Computed values

Q: What does hybrid DFT (HSE06) give for the (1 0 0) yttrium orthoborate surface in Cmcm (terminated by YBO3 over O, from the bulk band edges)?
A: The valence band maximum below the vacuum level is 7.2 eV.

Task: estimate the hybrid DFT (HSE06) result for the (1 0 1) CuSrF4 surface in I4/mcm (terminated by F over Sr, from the bulk band edges).
Answer: valence band maximum below the vacuum level 7.5 eV

Task: estimate the r2SCAN+rVV10 result for the (0001) Sb2Te2S surface in R-3m (terminated by Te over Sb, from the bulk band edges).
Answer: valence band maximum below the vacuum level 4.7 eV

Q: What does r2SCAN+U give for the (311) surface of Ni4TiGeO8 in F-43m (ending in half a plane of Ni over 4 O and Ti, from the bulk band edges)?
A: The valence band maximum below the vacuum level is 5.9 eV.

Q: What does hybrid DFT (HSE06) give for the (1 1 0) GaZn2AgO4 surface in I-42m (terminated by AgGaO2 over O, from the bulk band edges)?
A: The valence band maximum below the vacuum level is 6.4 eV.

Task: estimate the DFT (r2SCAN) result for the (1 0 0) NbSr2O3N surface in Cmcm (terminated by O over Sr, from the bulk band edges).
Answer: valence band maximum below the vacuum level 3.0 eV

Q: What does DFT (r2SCAN) give for the (1 1 0) Rh2SrF11 surface in I4/mcm (terminated by F (out of Rh2F4) over RhF4, from the bulk band edges)?
A: The valence band maximum below the vacuum level is 7.5 eV.

Q: What does hybrid DFT (HSE06) give for the (10-11) Mn3Ba5O12F surface in P6_3/m (terminated by a half layer of O over Ba, a half layer of O and O, from the bulk band edges)?
A: The valence band maximum below the vacuum level is 5.5 eV.

Q: What does DFT (r2SCAN) give for the (1 1 0) ZnBa2O2F2 surface in I4/mmm (terminated by a half layer of O over Ba2ZnF2, from the bulk band edges)?
A: The valence band maximum below the vacuum level is 3.9 eV.

Task: estimate the DFT (r2SCAN) result for the (1 1 0) stannite-type copper iron tin selenide surface (terminated by a half layer of Se over FeSnSe2, from the bulk band edges).
Answer: valence band maximum below the vacuum level 5.3 eV

Q: What does DFT (r2SCAN) give for the (1 1 -3) IrLa2NaO6 surface in P2_1/c (terminated by O over 2 O, from the bulk band edges)?
A: The valence band maximum below the vacuum level is 4.5 eV.

Task: estimate the hybrid DFT (HSE06) result for the (01-12) barium manganese carbonate surface in R-3 (terminated by O over C, O, O and BaMn, from the bulk band edges).
Answer: valence band maximum below the vacuum level 7.0 eV

Q: What does DFT (r2SCAN) give for the (11-20) CuNd3GeS7 surface in P6_3 (terminated by a half layer of Cu2Ge2S2 over 2 S, from the bulk band edges) (remark: 4f levels left out)?
A: The valence band maximum below the vacuum level is 5.7 eV.

Task: estimate the r2SCAN+U result for the (1 0 0) SnCrGeO6 surface in P4_2nm (terminated by 2 O over O, from the bulk band edges).
Answer: valence band maximum below the vacuum level 7.7 eV

In experiments on SrSnO3 (Pnma), the ionisation energy is 8.024 eV (film, 11 nm, in situ UPS).
Q: What does DFT (r2SCAN) give for the (1 0 0) tetragonal strontium tin oxide surface (terminated by O over SrSnO, from the bulk band edges)?
A: The valence band maximum below the vacuum level is 6.9 eV.

Q: What does hybrid DFT (HSE06) give for the (11-20) AlZnPSe surface in R3m (terminated by AlZnPSe over AlZnPSe, from the bulk band edges)?
A: The valence band maximum below the vacuum level is 6.2 eV.

Q: What does r2SCAN+rVV10 give for the (1 1 0) strontium phosphinate surface in C2/c (terminated by H over a half layer of O and P, from the bulk band edges)?
A: The valence band maximum below the vacuum level is 7.1 eV.

Task: estimate the hybrid DFT (HSE06) result for the (101) surface of Bi2TiO5 in Pnma (ending in half a plane of O over O, Ti, half a plane of O and Bi, from the bulk band edges).
Answer: valence band maximum below the vacuum level 7.1 eV

Task: estimate the hybrid DFT (HSE06) result for the (1 -1 0) LaBN2 surface in P-1 (terminated by a half layer of N over B, from the bulk band edges).
Answer: valence band maximum below the vacuum level 4.9 eV

Q: What does DFT (r2SCAN) give for the (10-11) Ba7ZrB6O18 surface in R-3 (terminated by BO over O, from the bulk band edges)?
A: The valence band maximum below the vacuum level is 5.9 eV.

Q: What does r2SCAN+U give for the (0 0 1) CoTm2BaO5 surface in Pnma (terminated by Co over 2 O, from the bulk band edges) (remark: 4f levels left out)?
A: The valence band maximum below the vacuum level is 4.4 eV.

Q: What does hybrid DFT (HSE06) give for the (0 0 1) HgRb2O2 surface in I4/mmm (terminated by Rb over O, from the bulk band edges)?
A: The valence band maximum below the vacuum level is 3.8 eV.

Q: What does hybrid DFT (HSE06) give for the (01-12) Ti3La4O12 surface in R-3 (terminated by O over Ti, from the bulk band edges)?
A: The valence band maximum below the vacuum level is 6.9 eV.

Task: estimate the DFT (r2SCAN) result for the (1 1 0) CdMgGe2P4 surface in I-4 (terminated by P over MgGe, from the bulk band edges).
Answer: valence band maximum below the vacuum level 5.4 eV

Q: What does hybrid DFT (HSE06) give for the (1 1 -1) Tl4Si5O12 surface in C2/c (terminated by O over O and 2 O, from the bulk band edges)?
A: The valence band maximum below the vacuum level is 6.1 eV.

Task: estimate the DFT (r2SCAN) result for the (1 0 1) PdSrF4 surface in I4/mcm (terminated by F over Sr, from the bulk band edges).
Answer: valence band maximum below the vacuum level 5.0 eV

Task: estimate the hybrid DFT (HSE06) result for the (1 0 0) orthorhombic lanthanum yttriate surface (terminated by 2 O over LaO, from the bulk band edges).
Answer: valence band maximum below the vacuum level 6.4 eV

Task: estimate the r2SCAN+rVV10 result for the (0001) Bi4PbTe7 surface in P-3m1 (terminated by Te over Bi, Te and Pb, from the bulk band edges).
Answer: valence band maximum below the vacuum level 5.2 eV

Q: What does DFT (r2SCAN) give for the (10-10) Ga2AuCuO4 surface in P-6m2 (terminated by AuO2 over 2 Ga, from the bulk band edges)?
A: The valence band maximum below the vacuum level is 5.2 eV.

Q: What does hybrid DFT (HSE06) give for the (11-20) RuAuF6 surface in R-3 (terminated by F over F, F and AuRu, from the bulk band edges)?
A: The valence band maximum below the vacuum level is 8.6 eV.

Q: What does DFT (r2SCAN) give for the (010) surface of KCuNpS3 in Cmcm (ending in K over 2 S, from the bulk band edges)?
A: The valence band maximum below the vacuum level is 3.0 eV.

Task: estimate the hybrid DFT (HSE06) result for the (1 1 0) In3Cu3SiSe8 surface in P-4 (terminated by Cu2In2Se4 over 2 Se, from the bulk band edges).
Answer: valence band maximum below the vacuum level 6.0 eV